crystal & symmetry & functional & volume [Å³ per atom] & experimental value \\
\hline
LiMnP & P4/nmm & r2SCAN+rVV10 & 16.1 & - \\
NaLiAgSn & F-43m & r²SCAN & 20.0 & - \\
Rb2O & P42/mnm & rev-vdW-DF2 & 30.4 & Rb2O (Fm-3m): volume = 25.52 Å³/atom (diffraction) \\
Rh2BiSb & P-6m2 & r²SCAN & 20.1 & - \\